orthorhombic Mo$_{2}$CuNi [Pmm2, no. 25]
functional: PET-OMat-S (machine-learned potential)
mean atomic volume: 13.5 Å3/atom

orthorhombic dihafnium nitride (Hf$_{2}$N) [Pnnm, no. 58]
functional: vdW-DF-cx
mean atomic volume: 15.2 Å3/atom

cubic Mg$_{3}$ZnSe$_{4}$ [P-43m, no. 215]
functional: r2SCAN
mean atomic volume: 25.3 Å3/atom

monoclinic calcium wolframate (CaWO$_{4}$) [P2/c, no. 13]
functional: LDA
mean atomic volume: 12.0 Å3/atom
lab value: CaWO4 (I41/a): volume 13.02 Å³/atom (298 K, diffraction)

tetragonal CaPdRuGe$_{2}$ [I-4m2, no. 119]
functional: SCAN
mean atomic volume: 17.9 Å3/atom

B2 potassium hydride, biaxially strained by -2.4% in the (001) plane
functional: PET-OMat-S+D3(BJ) (machine-learned potential)
mean atomic volume: 17.6 Å3/atom
lab value: unstrained KH (Fm-3m): volume 23.15 Å³/atom (diffraction)

Ti6ZnSb2 [P-62m]
functional: PBEsol
mean atomic volume: 17.5 Å3/atom

orthorhombic HfTiNb$_{8}$ [Cmmm, no. 65], biaxially strained by +3% in the (010) plane
functional: HSE03
mean atomic volume: 18.6 Å3/atom

hexagonal ScInSe$_{2}$ [P6$_{3}$/mmc, no. 194]
functional: MACE-MPA-0 (machine-learned potential)
mean atomic volume: 25.9 Å3/atom

rhombohedral vanadium(IV) selenide (VSe$_{2}$) [R3m, no. 160], at 2 GPa
functional: r2SCAN+D3(BJ)
mean atomic volume: 19.4 Å3/atom

tetragonal Ca$_{2}$IrZnC [P4/mmm, no. 123]
functional: PET-OMat-S (machine-learned potential)
mean atomic volume: 20.2 Å3/atom

wurtzite boron monoarsenide [P6$_{3}$mc, no. 186]
functional: PBEsol
mean atomic volume: 13.5 Å3/atom
lab value: BAs (F-43m): volume 13.63 Å³/atom (diffraction)

ZrTe3 [P21/m]
functional: rVV10
mean atomic volume: 30.5 Å3/atom
lab value: volume 28.95 Å³/atom (293 K, diffraction)

hexagonal HfNbCS [P-6m2, no. 187]
functional: PBEsol
mean atomic volume: 13.9 Å3/atom

triclinic BiSe$_{2}$S$_{3}$F [P1, no. 1]
functional: PET-MAD-S 1.6+D3(BJ) (machine-learned potential)
mean atomic volume: 24.6 Å3/atom

cubic polonium(IV) oxide (PoO$_{2}$) [Fm-3m, no. 225], biaxially strained by +3% in the (001) plane
functional: PBEsol
mean atomic volume: 14.1 Å3/atom
lab value: unstrained PoO2 (Fm-3m): volume 14.93 Å³/atom (diffraction)

tetragonal Y$_{3}$Ag$_{2}$Ga [P4/mmm, no. 123]
functional: HSE06
mean atomic volume: 23.8 Å3/atom

CaMgBiBr [R-3m]
functional: LDA
remark: doubtful: it relaxed to a cell whose proportions differ from the given one's by over 8%
mean atomic volume: 28.4 Å3/atom

trigonal Al$_{6}$P$_{3}$AsSb$_{2}$ [P3m1, no. 156], +1% strain applied along the [0001] axis
functional: PET-MAD-S 1.6 (machine-learned potential)
mean atomic volume: 23.9 Å3/atom

orthorhombic Nb$_{2}$MoW [Ama2, no. 40]
functional: PET-OMat-S (machine-learned potential)
mean atomic volume: 17.4 Å3/atom

MgGeAs2 [Pna21]
functional: r2SCAN
mean atomic volume: 24.7 Å3/atom

tetragonal TiMg [P4/nmm, no. 129]
functional: rMS-RPBEl
mean atomic volume: 20.0 Å3/atom

tetragonal In$_{4}$PAs$_{3}$ [P-4m2, no. 115]
functional: GFN1-xTB (tight binding)
mean atomic volume: 27.7 Å3/atom

orthorhombic LaYMo$_{2}$N$_{6}$ [Amm2, no. 38], biaxially strained by -2.25% in the (010) plane
functional: PBEsol
mean atomic volume: 13.7 Å3/atom

orthorhombic niobium hemicarbide (Nb$_{2}$C) [Pnnm, no. 58]
functional: mBEEF
mean atomic volume: 13.7 Å3/atom

rhombohedral SnGeBi$_{2}$Se$_{5}$ [R3m, no. 160]
functional: r2SCAN+rVV10
mean atomic volume: 27.9 Å3/atom

cubic RuCuP [F-43m, no. 216]
functional: r2SCAN
mean atomic volume: 13.4 Å3/atom

monoclinic LuWN$_{3}$ [P2$_{1}$/m, no. 11]
functional: r2SCAN
mean atomic volume: 14.7 Å3/atom

cubic magnesium monoxide (MgO) [Pm-3m, no. 221]
functional: AFQMC
mean atomic volume: 9.1 Å3/atom
lab value: MgO (Fm-3m): volume 9.35 Å³/atom (300 K, diffraction)

cubic Li3Bi [Fm-3m]
functional: LDA
mean atomic volume: 17.7 Å3/atom

tetragonal zinc carbodiimide (ZnCN$_{2}$) [I-42d, no. 122]
functional: r2SCAN
mean atomic volume: 13.1 Å3/atom
lab value: volume 13.16 Å³/atom (293 K, diffraction)

trigonal Hf$_{2}$Zr$_{2}$S$_{3}$Se$_{5}$ [P3m1, no. 156]
functional: rev-vdW-DF2
mean atomic volume: 23.9 Å3/atom